How well do first-principles methods describe C6H7Br4NTi (P21/c)?

Volume
- experiment: 15.21 Å³/atom (173 K, diffraction)
- calculated, r2SCAN+rVV10: 14.94 Å³/atom